DFT results

According to PET-OMat-S+D3(BJ) (machine-learned potential), In₂Sc₃N₅ (space group C2/m) (remark: without LO-TO splitting) has a highest phonon wavenumber at q = 0 (without LO–TO splitting) of 587 1/cm.
According to GGA-PBE, rock-salt LaAs (001) (15.5 Å thick) has a surface energy γ of 0.56 J m⁻².
According to GGA-PBE, a sheet of SnPtSeS3 has a CBM depth below vacuum of 4.73 eV.
According to SevenNet-0 (machine-learned potential), MgHg2 (space group I4/mmm) (remark: doubtful: it relaxed to a cell whose proportions differ from the given one's by over 8%) has an average volume per atom of 22.9 A^3/atom. When it is measured, the volume is 21.60 Å³/atom (diffraction).
At the MACE-MPA-0 (machine-learned potential) level, Cu₄Ni (space group R3̄m) shows a compression modulus of 142 GPa.
According to GGA-PBEsol, wurtzite CdS (112̄0) (8.4 Å thick) has a CBM depth below vacuum of 4.21 eV. As measured, CdS (P63mc) has an electron affinity of 4.5 eV.
At the GGA-PBEsol level, Mn2V2O7 (space group C2/m) (remark: doubtful: this method may have relaxed the cell to another structure than the given one) shows a V–neighbour distance averaged over the 4 closest atoms of 1.753 Å.
At the GGA-PBEsol level, Cd₃ZnMg₂O₆ (space group Cm) shows a ΔH_mix relative to Mg₅ZnO₆ (P31m) and ZnCd₅O₆ (P31m) of -1.229 meV/atom.